Simulation summary

Calculations on Ta2CdC (tantalum cadmium carbide) (space group P63/mmc, no. 194) with SG4 yield a calculated VBM–CBM gap of 0.00 eV.
Calculations on KBeSb (potassium beryllium antimonide) (space group P63/mmc, no. 194) with GGA-PBEsol yield a calculated VBM–CBM gap of 0.73 eV.
With WC, we obtain for Pb2SnS2Te (space group P-3m1) a calculated VBM–CBM gap of 0.00 eV.
With evGW0@r²SCAN, we obtain for Mg2ZnCd2S2Te3 (space group Cm, no. 8) a calculated VBM–CBM gap of 2.15 eV.
With TASK, we obtain for Ga2AlN2P (space group Imm2, no. 44) a calculated VBM–CBM gap of 1.05 eV.
Calculations on TiPd2Zn (space group P4/mmm) with HSE06 yield a calculated VBM–CBM gap of 0.00 eV.
With HSE06+D3, we obtain for Hf2SnSe6 (hafnium tin selenide) (space group P-3m1, no. 164) (+1% biaxial strain in the (0001) plane) a calculated VBM–CBM gap of 1.29 eV.
Calculations on LaBiRuAlO6 (space group R3, no. 146) with r²SCAN yield a calculated VBM–CBM gap of 0.00 eV.
Calculations on CuGeAsTe (space group R3m, no. 160) with HSE06 yield a calculated VBM–CBM gap of 0.00 eV.
With HSE06, we obtain for Al3B3As4Sb2 (space group P3m1, no. 156) a calculated VBM–CBM gap of 0.00 eV.
With PBEsol+D3, we obtain for InGaSe3 (indium gallium selenide) (space group Cmc21, no. 36) a calculated VBM–CBM gap of 0.89 eV.
With MS1, we obtain for Pb3HgSn2S6 (lead mercury tin sulfide) (space group C2/m, no. 12) a calculated VBM–CBM gap of 0.46 eV.
With HISS, we obtain for Cu2Ga2Ge (copper gallium germanide) (space group P-3m1, no. 164) (on the lattice of Rh2Ga2Ge) a calculated VBM–CBM gap of 0.00 eV.
Calculations on Pb3SeTe2 (space group P-3m1) with r²SCAN yield a calculated VBM–CBM gap of 0.94 eV.
Calculations on WZr4TiN6 (tungsten zirconium titanium nitride) (space group P4mm, no. 99) with HSE06 yield a calculated VBM–CBM gap of 0.00 eV.
With rev-vdW-DF2, we obtain for sulphur (space group C2221, no. 20) (+1.5% biaxial strain in the (001) plane, other dimensions held) a calculated VBM–CBM gap of 1.65 eV. Measurements on unstrained S (Fddd) find a band gap of 2.65 eV (direct).
With HSE06, we obtain for ScTaN2 (scandium tantalum nitride) (space group R3m, no. 160) (remark: doubtful) a calculated VBM–CBM gap of 0.29 eV.
With HSE06, we obtain for CaCu2SiS4 (space group I-42m) a calculated VBM–CBM gap of 3.06 eV.
With HISS, we obtain for Cs2KRbSeS (space group I212121, no. 24) a calculated VBM–CBM gap of 3.07 eV.
With LDA+U, we obtain for hafnia (space group C2/m, no. 12) a calculated VBM–CBM gap of 4.41 eV. As measured, HfO2 (monoclinic, P21/c) has a band gap of 6.0 eV (approximate).
Calculations on Ca4TeSeF4 (space group Cmmm) with GLLB-SC yield a calculated VBM–CBM gap of 4.03 eV.
With r²SCAN+D3(BJ)-ATM, we obtain for WReS3Te (space group P3m1) a calculated VBM–CBM gap of 0.00 eV.
With r²SCAN, we obtain for intermetallic WCo2Cu (space group I4/mmm, no. 139) (on the lattice of WRh2Cu) a calculated VBM–CBM gap of 0.00 eV.
With AM05, we obtain for B-vanadium(V) oxide (+4.5% biaxial strain in the (010) plane) a calculated VBM–CBM gap of 1.30 eV. In the lab, unstrained V2O5 (Pmmn) shows an optical gap of 2.31 eV (powder, diffuse reflectance).